First-principles data

crystal, space group, case, method, remark, highest zone-center phonon [cm⁻¹], measured
BaPdZn2In, Imm2, P = 2 GPa, DFT-PBEsol, without LO-TO splitting, 193, -
Sr4Te3, R-3m, -1% uniaxial strain along [11-20], DFT (r2SCAN), without LO-TO splitting, 152, -
ZrN2O6F2, P-3m1, -, rVV10, without LO-TO splitting, 1067, -
NiAs-type ScTe, -, uniaxial strain ∥ [1-100]: +1%, PET-MAD-S 1.6 (machine-learned potential), without LO-TO splitting, 216, -
InLuZn, P-62m, -, rev-vdW-DF2, "doubtful: the pseudopotential, basis or grid may have caused an error; without LO-TO splitting", 186, -
CsGeSbI6, P312, -, PBE0, without LO-TO splitting, 164, -
Rb2ZnCl4, I4/mmm, -, BEEF-vdW, without LO-TO splitting, 192, -
V2AuCu, P4mm, -, PET-MAD-S 1.6 (machine-learned potential), without LO-TO splitting, 311, -
Zn3V2O8, P-1, -, hybrid DFT (HSE06), without LO-TO splitting, 943, -
Fe3Pb, P63/mmc, -, MACE-MPA-0 (machine-learned potential), without LO-TO splitting, 202, -
Hf2Si3C5, Imm2, -, PET-OMat-S (machine-learned potential), without LO-TO splitting, 894, -
M-YTaO4, -, "+3% uniaxial deformation along [100], cell otherwise fixed", PBE0, without LO-TO splitting, 815, "unstrained YTaO4 (C2/c): highest zone-centre phonon = 825 cm⁻¹ (powder, Raman at room temperature)"
LaHgSi, I41md, -, DFT (r2SCAN), without LO-TO splitting, 315, -
ScInY2N4, C2/m, -, PET-OMat-S (machine-learned potential), without LO-TO splitting, 561, -
TiCuAl6, Fm-3m, -, DFT-PBEsol, without LO-TO splitting, 387, -
MoP, P-6m2, +1.5% biaxial strain in the (11-20) plane, hybrid DFT (HSE06), without LO-TO splitting, 411, "unstrained MoP (P-6m2): highest zone-centre phonon = 409 cm⁻¹ (single crystal, Raman at room temperature)"
CoSb2-type IrN2, -, -, CHGNet 0.3.0 (machine-learned potential), doubtful; without LO-TO splitting, 814, -
Nb6Cr, C2/m, uniaxial strain ∥ [100]: +0.5%, DFT (r2SCAN), without LO-TO splitting, 230, -
Ag2CdSiS3Se, Cm, -, DFT-PBEsol, without LO-TO splitting, 490, -
ordered In0.25Ga0.75As, I-42m, P = 6 GPa, CHGNet 0.3.0 (machine-learned potential), without LO-TO splitting, 225, -
8H-ZnS, P63mc, -, Stillinger-Weber (force field), without LO-TO splitting, 474, "ZnS (F-43m): highest zone-centre phonon = 278 cm⁻¹ (at 16 K, by Raman scattering)"
NbNiCu, I4mm, -, DFT (r2SCAN), without LO-TO splitting, 257, -
ScAl2N3, I-4m2, -, DFT-PBEsol, without LO-TO splitting, 745, -
Zn2GeO4, I-42d, -, DFT-PBEsol, without LO-TO splitting, 745, Zn2GeO4 (R-3): highest zone-centre phonon = 802 cm⁻¹ (micro-Raman)